Simulation summary

| formula | space group | case | method | remark | result | expt. |
|---|---|---|---|---|---|---|
| TaPbSe2 | P-6m2 | - | PW91 | doubtful: it includes the strain energy of another functional's geometry | heat of formation -0.66 eV per atom | - |
| ordered Na0.25Li0.75I | Pm-3m | - | PBEsol | - | one-third of the trace of the high-frequency dielectric tensor 4.051; n_avg (long-wavelength limit, mean over directions) 2.013; Δn (ne − no) 0.000 | - |
| Zn3SSeTe | P3m1 | - | MACE-MPA-0 (machine-learned potential) | - | single-crystal elastic constant C44 18.99 GPa | - |
| Pb3SSeTe | P3m1 | (11-20) surface, film thickness 6.5 Å | PBEsol | - | ionization potential 4.56 eV | - |
| B27 titanium monosilicide | - | (001) surface, film thickness 7.5 Å | vdW-DF-C09 | doubtful: it includes the strain energy of another functional's geometry | surface energy per unit area 2.93 J/m² | - |
| CsH2AsO4 | P21/m | - | PBE | - | atomic volume 16.8 Å³ per atom | CsH2AsO4 (Fdd2): volume 15.72 Å³/atom (diffraction) |
| Heusler TiCo2Sn | Fm-3m | - | PBEsol | - | a 6.005 Å; theoretical density 8.724 g/cm^3; average nearest-neighbour interatomic distance 2.600 Å; mean Ti–neighbor distance (8 nearest neighbors) 2.600 Å | a = 6.077 Å (Heusler), density 8.49 g/cm³ (AlCu2Mn type, X-ray density) |
| GaAlInP3 | P3m1 | (11-20) surface, film thickness 9.9 Å | PBE | - | theoretical smallest direct gap 1.322 eV | - |
| CdAl4 | R-3m | neutral Cd vacancy (V_Cd), Cd-rich limit, 35-atom supercell | PBEsol | - | energy of formation 0.05 eV | - |
| Mo3SSe5 | Cm | 2D form, thickness of 3 layers | PBE+D3(BJ) | - | average nearest-neighbour interatomic distance 2.483 Å; out-of-plane distance between the outermost atoms 16.04 Å; average interlayer distance d 6.318 Å | - |
| Ga3Al3AsP2Sb3 | P31m | - | PET-MAD-S 1.6+D3(BJ) (machine-learned potential) | - | compression modulus 65 GPa | - |
| tantalum pentoxide | C2/m | (001) surface, film thickness 10.3 Å | PBEsol | - | surface energy per unit area 1.05 J/m² | - |
| indium | Fm-3m | (001) surface, film thickness 9.2 Å | LDA | - | average nearest-neighbour interatomic distance 3.251 Å; slab thickness between the outermost nuclei 6.926 Å; minimum distance between any two atoms 3.246 Å | - |
| IrCo2NiSi4 | Pm | Co-site Fe (Fe_Co) (site 1 of 2), substitution level 1/8 | PBEsol | - | a 5.343 Å; lattice constant b 3.025 Å; c-axis lattice parameter 5.991 Å; mean distance between the dopant and its 6 nearest neighbours 2.279 Å; volumetric strain based on volume per atom -0.514 % | - |
| 6R-tantalum disulfide | R3m | neutral Ta vacancy (V_Ta) (site 1 of 2), S-rich limit, 24-atom supercell | r2SCAN+rVV10 | - | energy of formation 1.13 eV | - |
| B-type scandium oxide | - | (100) surface, film thickness 17.2 Å | PBEsol | - | average nearest-neighbour interatomic distance 2.054 Å; slab thickness between the outermost nuclei 16.20 Å; minimum distance between any two atoms 2.001 Å | - |